Calculated properties

Calculations on ZnCdTe2 (zinc cadmium telluride) (space group P-4m2, tetragonal) (under biaxial strain of +2.4% in the (001) plane) with bond-order (force field) yield a strain energy E_s of 6.161 meV/atom and a mean biaxial stress (tension positive) of 1.324 GPa.
With PET-MAD-S 1.6 (machine-learned potential), we obtain for AlSb (aluminum antimonide) (space group Cmcm, orthorhombic) an energy relative to zinc blende of 272.6 meV/atom.
Calculations on cubic spinel CdIn2O4 (+1.5% (001) biaxial strain, out-of-plane dimension fixed) with PET-MAD-S 1.6 (machine-learned potential) yield a strain energy E_s of 5.500 meV/atom and a mean biaxial stress (tension positive) of 4.218 GPa.
Measurements on LaScO3 (Pnma) at ambient pressure find a volume of 13.31 Å³/atom (diffraction). Calculations on LaScO3 (lanthanum scandium oxide) (space group P3m1, trigonal) (external pressure of 3 GPa) with SCAN yield a mean atomic volume of 13.5 Å³ per atom.
With PET-MAD-S 1.6+D3(BJ) (machine-learned potential), we obtain for WMoO4 (tungsten molybdenum oxide) (space group P-6m2, hexagonal) (ε_[1-100] = +0.5%, uniaxial) a mean atomic volume of 11.6 Å³ per atom.
Calculations on the Ru-Co-Zn compound Ru2Co3Zn5 (space group P-6m2, hexagonal) with SevenNet-0 (machine-learned potential) (remark: without LO-TO splitting) yield a highest Γ-point phonon frequency of 291 cm-1.
With PBEsol, we obtain for a 2D sheet of SnNb2S6 (tin niobium sulfide) (remark: doubtful) an average DOS within approximately ±0.2 eV of the Fermi level of 0.243 states/eV per atom.
Calculations on Al4PN3 (space group Cm, monoclinic) with r2SCAN yield a computed electronic band gap of 0.80 eV.
With PBEsol, we obtain for GeZrO4 (space group Cmmm, orthorhombic) (ε_[010] = +1%, uniaxial) a first-shell Ge bond distance (max.) of 1.965 angstrom and a ⟨ε_⊥⟩ of -0.066 %.
Calculations on TlGaSSe (space group P-6m2) with rVV10 yield a lowest zone-centre optic mode frequency (negative when imaginary) of 17.70 cm-1.
When unstrained LiTaO3 (R3c) is measured, the volume is 10.56 Å³/atom (diffraction). With PBEsol, we obtain for ferroelectric LiTaO3 (space group R3c, rhombohedral) (under biaxial strain of +2.4% in the (11-20) plane) a mean atomic volume of 10.8 Å³ per atom.
Calculations on zinc-blende AlP (space group F-43m, cubic) (under biaxial strain of -1.6% in the (111) plane) with WC yield an effective mass of electrons of 0.32 m₀.
In experiments on Ta2O5 (Amm2), the band gap is 4.0 eV (powder, diffuse reflectance). Calculations on Ta2O5 (tantalum oxide) (space group Cmmm, orthorhombic) with rev-vdW-DF2 yield a computed direct band gap of 2.881 eV.
With GFN1-xTB (tight binding), we obtain for Ge9Si (space group I-4m2, tetragonal) a lowest zone-centre optic mode frequency (negative when imaginary) of 50.08 cm-1.
Calculations on tetragonal WO3 (space group P4/ncc, tetragonal) with PBEsol yield a lowest zone-centre optic mode frequency (negative when imaginary) of -123.7 cm-1.
With PET-OMAD-S (machine-learned potential), we obtain for Sn3Si5 (tin silicide) (space group Pm, monoclinic) a lowest zone-centre optic mode frequency (negative when imaginary) of 54.00 cm-1.
Calculations on the Co-Ag compound CoAg (space group R-3m, rhombohedral) (FM spin arrangement) with WC yield an average DOS within approximately ±0.4 eV of the Fermi level of 1.112 states/eV per atom, a spin polarisation in the vicinity of the Fermi level of -74.03 % and a largest atomic spin magnetic moment of 1.764 μ_B.
With PBE+D3(BJ), we obtain for HgMg2SeTe2 (space group P3m1, trigonal) (under biaxial strain of -1.2% in the (0001) plane) a mean atomic volume of 31.3 Å³ per atom.
With revPBE, we obtain for PbSiCSn (space group Cm, monoclinic) (external pressure of 0.5 GPa) an average DOS within approximately ±0.4 eV of the Fermi level of 0.332 states/eV per atom.
As measured, InP (F-43m) has a shear modulus of 34.3 GPa (isotropic average of measured elastic constants), a Young's modulus of 89 GPa, a C11 of 102.2 GPa (single crystal, 298 K), a C12 of 57.6 GPa (cubic ZnS structure) and a C44 of 46 GPa (single crystal, 298 K). With PBE, we obtain for zinc-blende InP a Hill shear modulus of 31.33 GPa, a VRH-averaged elastic modulus E of 79.94 GPa, a C11 of 86.83 GPa, a C12 of 45.71 GPa and a C44 of 41.55 GPa.
Calculations on Li2ZnCdP2 (lithium zinc cadmium phosphide) (space group P-4m2, tetragonal) (ε_[100] = -1%, uniaxial) with PBE yield a unit cell dimension c of 5.963 angstrom, a crystallographic density D_x of 4.038 g/cm^3, a ⟨d_NN⟩ of 2.541 angstrom, a minimum first-shell coordination distance d_min of Zn of 2.497 angstrom, a first-shell Zn bond distance (max.) of 2.515 angstrom and a ⟨ε_⊥⟩ of 0.207 %.
With r2SCAN, we obtain for InBP2 (space group P-4m2, tetragonal) (remark: doubtful: the gap is so narrow that the bands may be crossed or inverted) a computed direct band gap of 0.045 eV.
Calculations on anatase TiO2 (space group I41/amd) (+2% uniaxial strain along [110], other dimensions held) with PBEsol yield a ⟨d_NN⟩ of 1.945 angstrom, a minimum first-shell coordination distance d_min of O of 1.945 angstrom and a first-shell O bond distance (max.) of 1.981 angstrom.
In experiments on unstrained V3Pb (Pm-3n), the volume is 15.04 Å³/atom (diffraction). With LDA, we obtain for A15 V3Pb (ε_[111] = +0.8%, uniaxial) a mean atomic volume of 14.8 Å³ per atom.